K3DySi2O7 (P63/mcm): theory against experiment

Volume: calculated: r2SCAN 15.48 Å³/atom | lab: 15.52 Å³/atom (diffraction)